Calculated properties

Task: estimate the HSEsol result for Nb<sub>2</sub>CoAl<sub>4</sub> in Cm (FM state).
Answer: density of states within about 0.4 eV of the Fermi energy 0.252 states/eV per atom, spin polarization near the Fermi level -1.28 % and max. atomic spin moment m<sub>s</sub> 1.824 μB

Q: What does rev-vdW-DF2 give for Pt<sub>5</sub>SSe<sub>4</sub>Te<sub>5</sub> in P3m1 (+1% biaxial strain parallel to (0001), zero out-of-plane strain)?
A: The density of states within about 0.4 eV of the Fermi energy is 0.386 states/eV per atom, the energy difference ΔE with respect to the unstrained lattice is 2.890 meV atom⁻¹ and the average in-plane stress (σ<sub>xx</sub> + σ<sub>yy</sub>)/2 (tensile > 0) is 2.088 GPa.

Task: estimate the rev-vdW-DF2 result for MnPtSe<sub>3</sub>S in Pm (spiral magnetic structure, 120° turn angle).
Answer: density of states within about 0.4 eV of the Fermi energy 0.474 states/eV per atom, max. atomic spin moment m<sub>s</sub> 2.741 μB and energy relative to the ferromagnetically initialized state -11.44 meV per Mn atom

Q: What does DFT (r2SCAN) give for orthorhombic MnAl<sub>6</sub> (uniaxial strain ∥ [001]: -0.75%)?
A: The density of states within about 0.4 eV of the Fermi energy is 0.314 states/eV per atom, the energy difference ΔE with respect to the unstrained lattice is 0.382 meV atom⁻¹ and the uniaxial stress (tension positive) is -1.185 GPa.

Task: estimate the vdW-DF2 result for Cr<sub>13</sub>CoIr<sub>2</sub> in P4/mmm (remark: doubtful).
Answer: density of states within about 0.4 eV of the Fermi energy 1.077 states/eV per atom, spin polarization near the Fermi level 13.11 % and max. atomic spin moment m<sub>s</sub> 1.291 μB

Q: What does BEEF-vdW give for ZrRuSi in Pnma (uniaxial strain ∥ [001]: +2.4%)?
A: The density of states within about 0.4 eV of the Fermi energy is 0.566 states/eV per atom.

Task: estimate the DFT (r2SCAN) result for Fe<sub>4</sub>CoNi<sub>15</sub> in P4/mmm (uniaxial strain ∥ [110]: -2%).
Answer: density of states within about 0.4 eV of the Fermi energy 0.703 states/eV per atom, spin polarization near the Fermi level -60.17 %, max. atomic spin moment m<sub>s</sub> 3.204 μB, energy difference ΔE with respect to the unstrained lattice 4.569 meV atom⁻¹ and uniaxial stress (tension positive) -6.926 GPa

Q: What does DFT-LDA give for Y3IrCuNiAl3 in P-62c?
A: The density of states within about 0.4 eV of the Fermi energy is 0.802 states/eV per atom.

Task: estimate the OFR2 result for CoNi<sub>3</sub>Ge<sub>2</sub> in P3m1.
Answer: density of states within about 0.4 eV of the Fermi energy 0.689 states/eV per atom

Task: estimate the SG4 result for Ba8Cu3Au3Zn2 in Fmm2 (Fmm2 order with 100% unlike pairs).
Answer: density of states within about 0.4 eV of the Fermi energy 0.753 states/eV per atom

Task: estimate the DFT-LDA result for ZrTi<sub>2</sub>SnS<sub>8</sub> in C2/m.
Answer: density of states within about 0.4 eV of the Fermi energy 0.225 states/eV per atom

Q: What does DFT (r2SCAN) give for ordered FeSi<sub>0.25</sub>Ge<sub>0.75</sub> in Cm (FM state)?
A: The density of states within about 0.4 eV of the Fermi energy is 0.536 states/eV per atom, the spin polarization near the Fermi level is -34.08 % and the max. atomic spin moment m<sub>s</sub> is 2.152 μB.

Q: What does r²SCAN+D3(BJ) give for 4H(a)-TaSe<sub>2</sub> (biaxially strained by +3% in the (0001) plane)?
A: The density of states within about 0.4 eV of the Fermi energy is 0.679 states/eV per atom, the energy difference ΔE with respect to the unstrained lattice is 25.78 meV atom⁻¹ and the average in-plane stress (σ<sub>xx</sub> + σ<sub>yy</sub>)/2 (tensile > 0) is 6.014 GPa.

Task: estimate the DFT (r2SCAN) result for La<sub>4</sub>BiS<sub>7</sub> in P-4m2 (at 1 GPa).
Answer: density of states within about 0.4 eV of the Fermi energy 0.205 states/eV per atom

Task: estimate the SG4 result for La<sub>4</sub>Cd<sub>4</sub>SiGe<sub>3</sub> in C2.
Answer: density of states within about 0.4 eV of the Fermi energy 0.557 states/eV per atom

Task: estimate the DFT (r2SCAN) result for PtPd<sub>3</sub>Fe<sub>4</sub> in I4/mmm (non-spin-polarized).
Answer: density of states within about 0.4 eV of the Fermi energy 1.972 states/eV per atom

Task: estimate the PBEsol+SOC result for ZrMn<sub>2</sub>Pd<sub>9</sub> in P4/mmm (uniaxial strain ∥ [100]: +2.4%).
Answer: density of states within about 0.4 eV of the Fermi energy 0.742 states/eV per atom, max. atomic spin moment m<sub>s</sub> 3.821 μB and max. abs. orbital moment on a single atom 0.011 μB

Task: estimate the optPBE-vdW result for TiW<sub>2</sub>CrN<sub>4</sub> in P3m1.
Answer: density of states within about 0.4 eV of the Fermi energy 0.545 states/eV per atom

Q: What does WC give for AgAlTe<sub>2</sub> in Amm2?
A: The density of states within about 0.4 eV of the Fermi energy is 0.208 states/eV per atom.

Task: estimate the DFT (r2SCAN) result for WMo<sub>4</sub>Si<sub>3</sub> in I4/mcm (+1.5% [100]/[001] shear strain).
Answer: density of states within about 0.4 eV of the Fermi energy 0.616 states/eV per atom, energy difference ΔE with respect to the unstrained lattice 1.107 meV atom⁻¹ and shear component of the stress tensor 1.664 GPa

Q: What does DFT (PBEsol) give for Ba<sub>2</sub>Ca<sub>2</sub>Ag<sub>4</sub>BiSb<sub>3</sub> in Cm?
A: The density of states within about 0.4 eV of the Fermi energy is 0.113 states/eV per atom.

Task: estimate the DFT (r2SCAN) result for FeO in I4/mmm (keeping the FeN lattice).
Answer: density of states within about 0.4 eV of the Fermi energy 1.246 states/eV per atom and max. atomic spin moment m<sub>s</sub> 3.620 μB
When FeO (Fm-3m) is measured, the ordered moment is 4.03 μB (for Fe, for the composition Fe₀.₉₉O, at 8 K, by neutron diffraction, on a powder).

Q: What does DFT (PBEsol) give for CaRhAs in P213 (at 6 GPa)?
A: The density of states within about 0.4 eV of the Fermi energy is 0.335 states/eV per atom.

Task: estimate the hybrid DFT (HSE06) result for Mo<sub>6</sub>Al<sub>7</sub> in R-3m.
Answer: density of states within about 0.4 eV of the Fermi energy 0.429 states/eV per atom